First-principles data

ZrGaH3 (space group Cmcm, no. 63), (001) surface plane, 8.2 Å film by DFT-PBEsol => distance between the film's outermost nuclei 7.506 Å, shortest distance between two atoms 1.780 Å
zinc-blende magnesium selenide (space group F-43m, no. 216), (110) surface plane, 10.5 Å film by rSCAN => electron affinity 3.2 eV
CrFeTe2 (space group Imm2, no. 44), (010) surface plane, 11.4 Å film by PET-OMat-S (machine-learned potential) => surface energy 0.7 J/m²
zirconia (space group P4_2/nmc, no. 137), (100) surface plane, 3.6 Å film by DFT-PBE => electron affinity 2.7 eV [expt.: ZrO2 (phase not stated): electron affinity = 2.5 eV]
Co3ZnSi5 (space group P3m1, no. 156), (11-20) surface plane, 3.8 Å film by DFT-PBE => mean distance to the nearest neighbour 2.282 Å, distance between the film's outermost nuclei 2.097 Å, shortest distance between two atoms 2.221 Å
B2 CoGa by DFT-PBEsol => density of states within about 0.2 eV of the Fermi level 0.646 states/eV per atom, mean Fermi velocity 2.655 10⁵ m/s
WMoSTe3 (space group P3m1), In substituting for Mo, 1 in 4 by DFT-PBEsol (remark: doubtful: the moment doesn't fit the electron count, so bands are partly filled on this k-mesh) => net spin moment of the cell 0.780 μB, largest spin moment on one atom 0.093 μB
Nb3WSi8 (space group Immm), neutral Nb vacancy (site 1 of 2), 36-atom cell, from the pure elements by DFT (LDA) (remark: doubtful: it includes the strain energy of another functional's geometry) => formation energy 4.8 eV
TiHfGe2Si2 (space group F222) by DFT-PBE => volume 16 Å³ per atom
PbSnSTe (space group R3m), neutral Te-on-Sn antisite, 28-atom cell, from the pure elements by WC (remark: doubtful: it includes the strain energy of another functional's geometry) => formation energy 1.7 eV
LiNbO3-type lithium tantalate, V_Ta^0 center, 40-atom cell by DFT-PBEsol => net spin moment of the cell 5 μB, largest spin moment on one atom 0.832 μB
PdNiSi2 (space group Pmn2_1, no. 31) by SevenNet-l3i5 (machine-learned potential) (remark: without LO-TO splitting) => highest zone-center phonon frequency 367 cm⁻¹
SrPbTi2O6 (space group P4mm, no. 99), Bi_Ti center (site 2 of 2), 12.5% Bi by DFT-PBE => net spin moment of the cell 0.999 μB, largest spin moment on one atom 0.165 μB
Zn2SO (space group P4/mmm, no. 123), (110) surface plane, 9.5 Å film by DFT (r2SCAN) => electron affinity 4.5 eV
WMo2C3 (space group P-6m2, no. 187), Nb_Mo center, 1 in 8 by r2SCAN+rVV10 (remark: doubtful: it includes the strain energy of another functional's geometry) => substitution energy 0.1 eV
gamma-TiCu, (001) surface plane, 11.7 Å film by DFT-PBE => density of states within about 0.2 eV of the Fermi level 1.116 states/eV per atom
alumina (space group Pnnm, no. 58), P_O center (2-fold site), 8.33% P by DFT-PBEsol => net spin moment of the cell 1 μB, largest spin moment on one atom 0.856 μB
PtNiSi2 (space group Pmn21), (010) surface, 10.8 Å film by PW91 (remark: doubtful: it includes the strain energy of another functional's geometry) => surface energy 1.7 J/m²
SnSb2Te4, Al substituting for Sn in a sheet, under +1% of biaxial strain in its plane, 1 in 4 by PBE+D3(BJ) (remark: doubtful: the moment doesn't fit the electron count, so bands are partly filled on this k-mesh) => net spin moment of the cell 0.755 μB, largest spin moment on one atom 0.203 μB
RuRhAl2 (space group P4/mmm), Mn substituting for Ru, 25% Mn by r2SCAN+rVV10 => density of states within about 0.4 eV of the Fermi level 0.248 states/eV per atom, spin polarisation near the Fermi level -18.39 %, net spin moment of the cell 3.303 μB, largest spin moment on one atom 3.208 μB
Be5CdO6 (space group Cm, no. 8), V_Be^0 center (site 3 of 5), 36-atom cell by DFT-PBEsol => net spin moment of the cell 2 μB, largest spin moment on one atom 0.406 μB
anatase titanium dioxide, (110) surface plane, 5.4 Å film by WC => electron affinity 4.4 eV [expt.: TiO2 (anatase, I41/amd): electron affinity = 3.9 eV]
ScSbSeTe2 (space group R3m, no. 160) by r2SCAN+D3(BJ) => volume 29 Å³ per atom
Au (space group Fm-3m), (311) surface, 11.1 Å film by r2SCAN+D4 => computed band gap 0.0 eV [expt.: bulk Au (Fm-3m): band gap = 0 eV (a metal, no gap)]